Simulation summary

## monoclinic SnSi7C8 [Cm]
GFN1-xTB (tight binding) results
volume: 11.5 Å^3/atom

## YGa2 [P6/mmm]
LAK results
volume: 21.5 Å^3/atom
measured: volume = 21.05 Å³/atom (diffraction)

## HfNbC2 [P4/mmm]
r²SCAN+rVV10 results
density of electronic states g(E) within roughly 0.2 eV on either side of the Fermi level: 0.280 states/eV per atom
average electron speed at the Fermi level: 7.589 10⁵ m/s

## trigonal silver oxide [P-3m1], keeping the Ag2F lattice
revPBE+D3(BJ) results
B_0: 73 GPa

## monoclinic GeSi6C [Pm], biaxial ε_∥ = +3%, (010) plane
PET-OMat-S (machine-learned potential) results
volume: 18.7 Å^3/atom

## orthorhombic TiSO5 [Pnma], under biaxial strain of +1.6% in the (100) plane, other dimensions fixed
PET-OMAD-S (machine-learned potential) results
E_strain: 4.517 meV/atom
mean in-plane normal stress in the tension-positive convention: 3.191 GPa

## monoclinic Mo4S5Se3 [Pm], biaxial ε_∥ = -1.6%, (001) plane
HSE06@PBE results
calculated E_g (direct): 1.560 eV

## Au4Zn [R-3m], -2.4% biaxial strain in the (0001) plane
MACE-MPA-0 (machine-learned potential) results
E_strain: 8.019 meV/atom
mean in-plane normal stress in the tension-positive convention: -3.238 GPa

## CrB [Cmcm], +1% uniaxial strain along [010]
r²SCAN+rVV10 results
density of electronic states g(E) within roughly 0.2 eV on either side of the Fermi level: 0.613 states/eV per atom
average electron speed at the Fermi level: 3.568 10⁵ m/s
E_strain: 1.457 meV/atom
σ (uniaxial, tension positive): 5.569 GPa

## orthorhombic WNb3O8 [Cmmm], at 9 GPa
rSCAN results
density of electronic states g(E) within roughly 0.4 eV on either side of the Fermi level: 0.404 states/eV per atom

## rhombohedral MoNb [R-3m]
PBEsol results
remark: without LO-TO splitting
highest-frequency Γ mode without LO–TO splitting: 234 cm-1

## monoclinic HfSnSi2O8 [Cm]
r2SCAN results
conduction-band effective mass: 0.43 m₀